DFT results

[HSE06] scandium chromite in R3c: calculated bandgap = 4.62 eV
[r²SCAN] Mg3ScY4 in P4/mmm: calculated bandgap = 0.00 eV
[HSE06 with spin-orbit coupling] cristobalite-type germanium dioxide in P41212: calculated bandgap = 5.45 eV; vs expt.: GeO2 (rutile, P42/mnm): band gap = 4.68 eV
[DD-RSH-CAM with spin-orbit coupling] MgSTeZn in R3m: calculated bandgap = 2.62 eV
[DD-r2SCANH with spin-orbit coupling] CuMgInTe3 in C2221: calculated bandgap = 1.36 eV
[an optimally tuned hybrid with spin-orbit coupling] ilmenite-type lithium metaarsenate: calculated bandgap = 6.94 eV
[HSE06] CdIn4P4Se in R3m: calculated bandgap = 1.20 eV
[HSE06] MgAl2GeN4 in I-42m: calculated bandgap = 4.73 eV
[r2SCAN+rVV10] Sm3WO6Cl3 in P63/m (remark: 4f levels left out): calculated bandgap = 3.39 eV
[GW (G0W0@r2SCAN)] calcium orthovanadate in C2/m: calculated bandgap = 6.03 eV; vs expt.: Ca3V2O8 (R3c): optical gap = 3.5 eV (fundamental absorption boundary, optical absorption)
[HSE06] sodium orthostannate in P-1: calculated bandgap = 3.79 eV
[GW (G0W0@r2SCAN)] ordered Sc0.25Al0.75N in Amm2: calculated bandgap = 4.59 eV
[PBE0] orthorhombic inverse perovskite OSiSr3: calculated bandgap = 1.33 eV; vs expt.: band gap = 0.84 eV (powder, diffuse reflectance)
[r²SCAN] CrB-type strontium monogermanide: calculated bandgap = 0.00 eV
[HSE06] AgGaMg2S4 in Pmn21: calculated bandgap = 3.44 eV
[HSE06] BiO7Sr4 in P21: calculated bandgap = 2.40 eV
[an optimally tuned hybrid with spin-orbit coupling] orthorhombic silver indium sulfide: calculated bandgap = 1.91 eV; vs expt.: band gap = 1.98 eV (300 K, polarized electroreflectance)
[r²SCAN] AsCrO3ScSr2 in P4/nmm: calculated bandgap = 0.00 eV
[DD-r2SCANH] C3Sc4 in I-43d: calculated bandgap = 0.85 eV
[HSE06] F5RbTh in P21/c: calculated bandgap = 9.18 eV
[HSE06] AlKTe2 in I4/mcm: calculated bandgap = 2.48 eV
[r2SCAN+D4] HfS2Cl2 in C2/m: calculated bandgap = 1.92 eV
[an optimally tuned hybrid with spin-orbit coupling] O7PbTi3 in P21/m: calculated bandgap = 3.48 eV
[HSE06] Pd2S3Tl in P-3m1: calculated bandgap = 1.09 eV